Calculated properties

CaLa2Pt3As3 (R-3c, no. 167) by r²SCAN => formation energy -1.37 eV per atom
InBO3 (P6_3/m, no. 176) by r²SCAN => formation energy -2.23 eV per atom
CuBe3AlO5 (P6_3mc, no. 186) by r2SCAN+U => formation energy -2.78 eV per atom
Fe3Co5NiGaSi2 (Pmn21) by r²SCAN => formation energy -0.35 eV per atom
Ta2Te2O11 (P-1, no. 2) by r²SCAN => formation energy -1.90 eV per atom
FePd2Au2 (I4/mmm) by r²SCAN => formation energy -0.13 eV per atom
Rb3Li2CuZn3TeS5 (Imm2, no. 44) by r2SCAN+rVV10 => formation energy -1.13 eV per atom
TiV2O7 (C2/m) by r²SCAN => formation energy -2.69 eV per atom
CoSe2 (P-3m1) by r²SCAN => formation energy -0.29 eV per atom [lab value: CoSe2 (Pa-3): formation enthalpy = -92.5 kJ/mol (298.15 K, from cell measurements at 343 to 431 K, electrochemical cell)]
VCoSb (Pmm2, no. 25) by r²SCAN => formation energy -0.19 eV per atom
PdTa4Te4 (Pbam, no. 55) by rev-vdW-DF2 => formation energy -0.21 eV per atom
Sr5Pt2CuAgSb4Cl2 (P3m1, no. 156) by r2SCAN+rVV10 => formation energy -1.17 eV per atom
Hg2NiF6 (P-3) by r2SCAN+U+rVV10 => formation energy -1.84 eV per atom
Mg4MnTaN6 (Cm, no. 8) by r²SCAN => formation energy -0.97 eV per atom
L10 CuAu by r²SCAN => formation energy -0.06 eV per atom [lab value: formation enthalpy = -18 kJ/mol, or -0.0932 eV per atom (at 320 K, by liquid tin solution calorimetry)]
Zn3Sb4O6F6 (I-43m) by HSE06 => formation energy -1.86 eV per atom
CaSe (P6_3/mmc, no. 194) by r²SCAN => formation energy -2.29 eV per atom [lab value: CaSe (Fm-3m): formation enthalpy = -368.2 kJ/mol (single crystal, 298 K)]
Nb4PtZn2 (Cmmm) by r²SCAN => formation energy -0.32 eV per atom
Ta21Se4S3 (C2/m, no. 12) by r²SCAN => formation energy -0.41 eV per atom
PbGa2O4 (Ama2, no. 40) by r²SCAN => formation energy -1.85 eV per atom
Na2CaSi3B3 (P63/mcm) by r²SCAN => formation energy -0.18 eV per atom
CuHgPS4 (Pna21) by r²SCAN => formation energy -0.31 eV per atom
B5C2N5 (P2/c, no. 13) by r²SCAN => formation energy -1.09 eV per atom
Tl2Ir2O7 (P3_121, no. 152) by r²SCAN => formation energy -0.90 eV per atom
YSc15SnSi15O56 (C2, no. 5) by r²SCAN => formation energy -3.32 eV per atom
ScNbN (P4/nmm, no. 129) by r²SCAN => formation energy -1.35 eV per atom
Nb4In2SnB2 (P-6m2) by r2SCAN+rVV10 => formation energy -0.43 eV per atom
La4Pt6O19 (Pn-3) by r²SCAN => formation energy -1.66 eV per atom
MoO3 (Cmcm) by HSE06 => formation energy -1.88 eV per atom [lab value: MoO3 (MoO3 type, Pnma): formation enthalpy = -745.6 kJ/mol, or -1.932 eV/atom (298 K)]
Ga8Al7Ge2SiAs14 (Cm, no. 8) by r²SCAN => formation energy -0.43 eV per atom
Ti5Ga2 (P2_1/m, no. 11) by PBEsol => formation energy -0.36 eV per atom
Ca4Ta2O9 (P2_1/c, no. 14) by r²SCAN => formation energy -3.34 eV per atom